Simulation summary

With GFN1-xTB (tight binding), we obtain for corundum-type Ti2O3 (uniaxial strain ε = +0.5% along [0001]) an average volume per atom of 9.5 Å³ per atom. In the lab, unstrained Ti2O3 (R-3c) shows a volume of 10.44 Å³/atom (diffraction).
With rigid-ion Morse (force field), we obtain for trigonal TiSn2SiO8 [No. 156] an average volume per atom of 24.2 Å³ per atom.
Calculations on tetragonal BaPbTi2O6 [No. 123] ((110)-plane biaxial strain: +2%) with MACE-MPA-0+D3(BJ) (machine-learned potential) yield an average volume per atom of 12.9 Å³ per atom.
Calculations on monoclinic Li3Co2VO6 [No. 12] (uniaxial strain ε = -2% along [010]) with SevenNet-l3i5 (machine-learned potential) yield an average volume per atom of 8.7 Å³ per atom.
With PBEsol+D3(BJ), we obtain for rhombohedral Al2Te3 [No. 146] an average volume per atom of 29.2 Å³ per atom.
Calculations on orthorhombic Ta4Nb4SiCN4 [No. 21] ((001)-plane biaxial strain: -4.5%) with PET-MAD-S 1.6 (machine-learned potential) yield an average volume per atom of 12.5 Å³ per atom.
Calculations on cubic MgTaO3 [No. 221] with DFT-PBE yield an average volume per atom of 12.7 Å³ per atom.
Calculations on trigonal CdCu2O3 [No. 156] with MACE-MPA-0 (machine-learned potential) yield an average volume per atom of 13.2 Å³ per atom.
With LAK, we obtain for rutile SnO2 an average volume per atom of 12.2 Å³ per atom. In the lab, it shows a volume of 11.91 Å³/atom (diffraction).
Calculations on β-V2O5 [No. 11] with PBE+D3(BJ) yield an average volume per atom of 11.6 Å³ per atom. When V2O5 (Pmmn) is measured, the volume is 12.80 Å³/atom (292 K, diffraction).
With SevenNet-l3i5 (machine-learned potential), we obtain for monoclinic ordered CoGe0.25Si0.75 [No. 4] an average volume per atom of 11.3 Å³ per atom.
Calculations on tetragonal Hf2ZrTiS8 [No. 111] with MACE-MPA-0 (machine-learned potential) yield an average volume per atom of 20.2 Å³ per atom.
Calculations on Co5Ni2Cu [P3m1] with DFT (LDA) yield an average volume per atom of 10.1 Å³ per atom.
With DFT-PBEsol, we obtain for trigonal Ga3PAsSb [No. 156] an average volume per atom of 23.7 Å³ per atom.
Calculations on trigonal Sc2GaAlN4 [No. 156] ((0001)-plane biaxial strain: -0.8%) with CHGNet 0.3.0 (machine-learned potential) yield an average volume per atom of 12.7 Å³ per atom.
Calculations on TiVCo2 [Pmm2] (+1.2% biaxial strain in the (001) plane) with PET-OMAD-S (machine-learned potential) yield an average volume per atom of 12.1 Å³ per atom.
With PBE+D3(BJ), we obtain for hexagonal VWS4 [No. 187] (pressure: 1 GPa) an average volume per atom of 16.7 Å³ per atom.
Calculations on monoclinic Ag2PbO2 [No. 15] with DFT-PBE yield an average volume per atom of 18.7 Å³ per atom. As measured, Ag2PbO2 (C2/c) has a volume of 17.34 Å³/atom (diffraction).
With DFT-PBEsol, we obtain for rhombohedral SrSc2ZrO6 [No. 155] an average volume per atom of 12.5 Å³ per atom.
With PET-OMAD-S (machine-learned potential), we obtain for Ba3ZrTi2O9 [Pmm2] (-1% uniaxial strain along [001]) an average volume per atom of 13.4 Å³ per atom.
Calculations on orthorhombic Ca2ZrSnO6 [No. 25] with DFT-PBE yield an average volume per atom of 14.1 Å³ per atom.
Calculations on rock salt InN with rVV10 yield an average volume per atom of 13.4 Å³ per atom. In the lab, InN (P63mc) shows a volume of 15.39 Å³/atom (diffraction).
With MEAM (force field), we obtain for hexagonal MoPt [No. 187] ((0001)-plane biaxial strain: -1%) an average volume per atom of 14.8 Å³ per atom.
Calculations on orthorhombic Rb2PtS2 [No. 71] ((001)-plane biaxial strain: +3%) with PET-OMAD-S (machine-learned potential) yield an average volume per atom of 26.8 Å³ per atom. Experiment gives unstrained Rb2PtS2 (Immm) a volume of 26.33 Å³/atom (diffraction).
With MACE-MPA-0 (machine-learned potential), we obtain for orthorhombic MgCdSn2O4 [No. 38] (remark: doubtful: it relaxed to a cell whose proportions differ from the given one's by over 8%) an average volume per atom of 17.0 Å³ per atom.
With DFT-PBEsol, we obtain for cubic Cd2C [No. 225] an average volume per atom of 16.2 Å³ per atom.
With SevenNet-0 (machine-learned potential), we obtain for AuInO3 [C2/c] an average volume per atom of 14.2 Å³ per atom.
Calculations on trigonal Zn3S2Se [No. 156] with DFT (LDA) yield an average volume per atom of 19.6 Å³ per atom.
Calculations on In2GaAlN4 [P3m1] (P3m1 order with 20% unlike pairs) with DFT-PBE yield an average volume per atom of 13.6 Å³ per atom.
With PET-MAD-S 1.6 (machine-learned potential), we obtain for B4N3P [Pmm2] (+3.6% uniaxial strain along [010]) an average volume per atom of 7.4 Å³ per atom.
With Buckingham (force field), we obtain for TiO2 (anatase) an average volume per atom of 11.3 Å³ per atom. In experiments on TiO2 (I41/amd), the volume is 12.01 Å³/atom (diffraction).
With DFT-PBE, we obtain for rhombohedral AgAsSe2 [No. 166] an average volume per atom of 22.0 Å³ per atom. Experiment gives AgAsSe2 (R-3m) a volume of 22.54 Å³/atom (diffraction).